First-principles data

1. fluorite-type SrCl2 (space group Fm-3m): r2SCAN+rVV10 bulk modulus 40 GPa [measured: bulk modulus = 34.3 GPa (195 K, from ultrasonic pulse-echo elastic constants)]